Simulation summary

Compound & Space group & Case & Functional & Remark & Result & observed \\
\hline
La2PbSnO6 & R-3 & - & r2SCAN+rVV10 & - & calculated band-gap energy 2.47 eV & - \\
WRuSi & P-62m & - & GGA-PBE & doubtful: the average over energy may be far from the value at the Fermi level itself, and can even change the other way & density of states within about 0.2 eV of the Fermi energy 0.939 states/eV per atom & - \\
NbSn3Se8 & P-6m2 & -2.4% uniaxial strain along [11-20] & PBE+D3(BJ) & - & c-axis lattice parameter 23.66 angstrom; mass density 6.469 g/cm3; mean distance to the closest neighbouring atom 2.719 angstrom; shortest center-to-vertex distance in the Se coordination polyhedron 2.639 angstrom; d$_{max}$ from Se to its first coordination shell 2.779 angstrom; strain averaged over the two transverse directions 0.672 % & - \\
PtS$_{2}$ & - & ultrathin sheet, using the PtSe$_{2}$ cell parameters & GGA-PBE & - & lowest optical-branch frequency at the BZ center (negative for an imaginary mode) 262.9 cm⁻¹ & - \\
TaSbO$_{5}$ & #38 & - & PW91 & doubtful: it includes the strain energy of another functional's geometry & ΔH$_{f}$ -2.04 eV/atom & - \\
HfVO$_{4}$ & #119 & - & GGA-PBE & - & V/N 12.6 Å³ per atom & - \\
HfMn$_{6}$Ga$_{6}$ & #191 & using the HfMn$_{6}$Sn$_{6}$ cell parameters & GGA-PBEsol & - & density of states within about 0.4 eV of the Fermi energy 0.913 states/eV per atom; spin polarisation of the electronic states near the Fermi level -30.05 %; maximum local spin moment 2.656 μ_B & - \\
ordered Hf$_{0.75}$Zr$_{0.25}$O$_{2}$ & #1 & +3% [010]/[001] shear strain & r²SCAN & doubtful & hole effective mass m$_{h}$* harmonically averaged over directions 2.599 m_e & - \\
LuScO2Br2 & P4mm & - & PBE+D3(BJ) & - & calculated minimum direct energy gap 3.821 eV & - \\
W$_{2}$Si$_{3}$C$_{5}$ & #119 & biaxial ε$_{∥}$ = -2%, (001) plane & r²SCAN & - & unit-cell parameter a 3.084 angstrom; c-axis lattice parameter 23.48 angstrom; mass density 7.614 g/cm3; mean distance to the closest neighbouring atom 1.911 angstrom; shortest center-to-vertex distance in the W coordination polyhedron 1.980 angstrom; d$_{max}$ from W to its first coordination shell 2.067 angstrom & - \\
TiSiO$_{4}$ & #3 & - & B3LYP & - & calculated band-gap energy 6.01 eV & - \\
trirutile MgTa$_{2}$O$_{6}$ & - & -1.6% uniaxial strain parallel to [001] & SevenNet-0 (machine-learned potential) & - & V/N 11.7 Å³ per atom & unstrained MgTa2O6 (P42/mnm): volume = 11.38 Å³/atom (diffraction) \\
Mn$_{3}$ZnN & #221 & - & GGA-PBE & not the ground state; doubtful & mass density 7.492 g/cm3 & - \\
WSe$_{2}$ & - & ultrathin sheet, using the WS$_{2}$ cell parameters & HSE06@PBE & - & EA 3.18 eV & - \\
TiRuPtAl & #99 & - & SevenNet-l3i5 (machine-learned potential) & - & lowest optical-branch frequency at the BZ center (negative for an imaginary mode) 86.67 cm⁻¹ & - \\
CuAu-ordered Ga$_{0.5}$Al$_{0.5}$As & - & - & GGA-PBEsol & without LO-TO splitting & top zone-centre optical mode 367 cm⁻¹ & - \\